Simulation summary

Calculations on Hf3SSe3Te2 in Cm with rev-vdW-DF2 yield an atomic volume of 26.3 Å³ per atom.
With HISS, we obtain for Nb3Mo13 in Amm2 (at 20 GPa) an atomic volume of 14.8 Å³ per atom.
Calculations on Sn2Hg2SeTe3 in R-3m with DFT (PBEsol) yield an atomic volume of 27.7 Å³ per atom.
With r2SCAN meta-GGA, we obtain for IrCo4Ni2 in R3m (biaxial ε∥ = -1%, (0001) plane) an atomic volume of 11.3 Å³ per atom.
Calculations on Cr3NiP4 in Pm with PET-OMat-S (machine-learned potential) yield an atomic volume of 12.3 Å³ per atom.
With DFT (PBEsol), we obtain for La2Zn3Ag5 in C2 an atomic volume of 20.7 Å³ per atom.
With PET-OMat-S (machine-learned potential), we obtain for PbHgS2 in R-3m (at 1.5 GPa) an atomic volume of 23.6 Å³ per atom.
Calculations on Cd2OSe in I-42d (at 8 GPa) with DFT (PBEsol) yield an atomic volume of 19.6 Å³ per atom.
Calculations on Ge3Sc2Se3Te3 in R3m (at 1 GPa) with r2SCAN+rVV10 yield an atomic volume of 25.6 Å³ per atom.
Calculations on In2Ga3Al2P7 in R3m (uniaxial [1-100] strain of +1.5%) with MACE-MPA-0 (machine-learned potential) yield an atomic volume of 22.6 Å³ per atom.
Experiment gives Mn3Si (Fm-3m) at ambient pressure a volume of 11.71 Å³/atom (diffraction). With DFT (PBEsol), we obtain for Mn3Si (trimanganese silicide) in Pm-3n (at 6 GPa) an atomic volume of 10.4 Å³ per atom.
Calculations on Sc5Hf3C8 in R-3m with HSE06 hybrid DFT yield an atomic volume of 12.6 Å³ per atom.